DFT results

Formula & Space group & System & Functional & Remark & Result & experiment \\
\hline
orthorhombic lead selenide PbSe$_2$ & Pnnm, No. 58 & - & LDA & - & threshold energy for strong absorption (10 per micrometer) 0.725 eV; reflectivity at 589 nm 35.73 %; n at 589 nm 3.271; k at 589 nm 1.455; n at 193 nm 0.953; k at 193 nm 1.798 & - \\
LuScSe2 & P-3m1 & 4 + 4 superlattice & MS-PBEl & - & calculated bandgap 0.00 eV & - \\
NbSeS & P3m1 & 1 + 1 superlattice & PBEsol+DMFT & - & max. long-lived d moment (PM state) 0.172 μ_B; largest equal-time local magnetic moment of any d shell 1.692 μ_B; quasiparticle mass enhancement 1/Z 1.123 & - \\
BSe & - & sheet, two layers, turned 180°, Se over Se & rVV10 & - & conduction band minimum below the vacuum level 3.26 eV & - \\
GeBr2 & P-3m1 & - & r2SCAN+rVV10 & - & calculated density 4.434 g/cm^3; mean nearest-neighbour (NN) spacing 2.812 Å; lattice constant a 3.988 Å; unit-cell edge length c 6.322 Å; mean separation ⟨d⟩ between bromine and its 3 closest neighbors 2.812 Å & - \\
orthorhombic Pd-Al-Cu compound Pd$_2$AlCu & Pmmm, No. 47 & 3 + 3 superlattice & SG4 & - & DOS within ~0.4 eV of E$_F$ 0.286 states/eV per atom & - \\
ErPS4 & I41/amd & - & SevenNet-l3i5 (machine-learned potential) & - & average volume per atom 24.1 Å3/atom & ErPS4 (I41/acd): volume = 22.22 Å³/atom (diffraction) \\
1T-Te$_2$V & P$\bar{3}$m1, No. 164 & - & BEEF-vdW & - & enthalpy of formation -0.28 eV per atom & - \\
tetragonal manganese iron nickel silicide MnFeNi$_4$Si$_2$ & P4/mmm, No. 123 & - & HSEsol & - & net magnetic moment μ 1.11 Bohr magnetons per atom & - \\
Sc2AlGaN4 & Pm & 1 + 1 superlattice & AM05 & doubtful: it includes the strain energy of another functional's geometry & enthalpy of formation -1.43 eV per atom & - \\
Ti2MoCu & P4/mmm & - & LDA & - & DOS within ~0.4 eV of E$_F$ 0.988 states/eV per atom & - \\
A15 Nb$_3$Rh & - & - & LDA & - & DOS within ~0.4 eV of E$_F$ 0.943 states/eV per atom & - \\
TiCrMn & I4mm & - & r²SCAN & - & calculated density 6.865 g/cm^3; mean nearest-neighbour (NN) spacing 2.470 Å; lattice constant a 2.883 Å; unit-cell edge length c 9.012 Å; mean separation ⟨d⟩ between chromium and its 14 closest neighbors 2.695 Å & - \\
tetragonal AgGa$_3$P$_2$Se$_2$ & P$\bar{4}$m2, No. 115 & - & HSE & - & average volume per atom 22.6 Å3/atom & - \\
La2CoNi & P-6m2 & 4 + 4 superlattice & GGA-PBEsol & doubtful & DOS within ~0.4 eV of E$_F$ 0.906 states/eV per atom & - \\
Pt2Ag5Au5 & Pmma & 2 + 2 superlattice & EAM (force field) & - & bulk modulus B 138 GPa & - \\
Ti2RuIr & Fm-3m & - & RPA@r2SCAN & - & enthalpy of formation -0.79 eV per atom & - \\
CoNi & P4/mmm & 3 + 3 superlattice & GGA-PBEsol & - & average volume per atom 10.4 Å3/atom & - \\
monoclinic I$_2$Pb$_3$S$_2$ & C2/m, No. 12 & - & r²SCAN & - & enthalpy of formation -0.77 eV per atom & - \\
LuScMn2Ru2Si2Ge2 & P2 & 2 + 2 superlattice & optPBE-vdW & - & net magnetic moment μ 0.54 Bohr magnetons per atom & - \\
monoclinic CdPbRb$_4$SnZn & Cm, No. 8 & - & PET-MAD-S 1.6 (machine-learned potential) & - & isotropic shear modulus μ (Hill approximation) 6.01 GPa; VRH-averaged elastic modulus E 15.45 GPa; highest Gamma-point phonon wavenumber of the calculated cell 219.2 cm-1; Poisson's ratio (Voigt–Reuss–Hill average) 0.285; longitudinal sound speed in the polycrystalline material 2.177 km/s; shear sound speed (polycrystalline) 1.194 km/s & - \\
hexagonal potassium barium antimonide KBaSb & P6$_3$/mmc, No. 194 & - & r²SCAN & - & bulk modulus B 24 GPa & - \\
monoclinic BaCaZrPbO6 & C2/m & 2 + 2 superlattice & r²SCAN & - & average volume per atom 14.4 Å3/atom & - \\
tetragonal iron rubidium selenide Fe$_2$RbSe$_2$ & I4/mmm, No. 139 & - & SOGGA & - & DOS within ~0.4 eV of E$_F$ 0.641 states/eV per atom; DOS spin polarization near E$_F$ 13.59 %; maximum site-projected spin moment 2.731 μ_B & - \\
monoclinic Cu-Pt-Al compound CuPtAl$_3$ & P2/m, No. 10 & 1 + 1 superlattice & LDA & doubtful: it includes the strain energy of another functional's geometry & enthalpy of formation -0.62 eV per atom & - \\
antiperovskite Ca3SnO & Pm-3m & - & SevenNet-l3i5+D3(BJ) (machine-learned potential) & - & enthalpy of formation -1.75 eV per atom & - \\
nickel oxide NiO$_2$ & - & sheet, two layers, parallel, O over a deeper O & r2SCAN+D3(BJ) & - & adhesion energy between the two layers 0.312 J/m² & - \\
tetragonal aluminum telluride Al$_2$Te$_3$ & I4$_1$md, No. 109 & - & PET-OMat-S (machine-learned potential) & - & enthalpy of formation -0.44 eV per atom & Al2Te3 (phase not stated): formation enthalpy = -78 kcal/mol (298 K, combustion microbomb calorimetry) \\
tetragonal O$_4$SiTi & I4$_1$md, No. 109 & - & rSCAN & - & electron effective mass m* 2.23 mₑ & - \\
hexagonal Ag-Au-In compound AgAuIn$_4$ & P$\bar{6}$m2, No. 187 & 3 + 3 superlattice & r2SCAN+SOC & - & calculated bandgap 0.00 eV & - \\
monoclinic As$_2$BaCaCd$_2$MgSb$_2$Sr & Cm, No. 8 & 2 + 2 superlattice & r²SCAN & - & enthalpy of formation -0.94 eV per atom & - \\
trigonal calcium magnesium sulfide CaMg$_2$S$_3$ & P$\bar{3}$m1, No. 164 & - & SCAN & - & average volume per atom 19.2 Å3/atom & - \\